Ba2BiV3O11 (P21/c): calculated and measured properties

Volume: calculated: DFT-r2SCAN 15.66 Å³/atom | expt.: 15.39 Å³/atom (diffraction)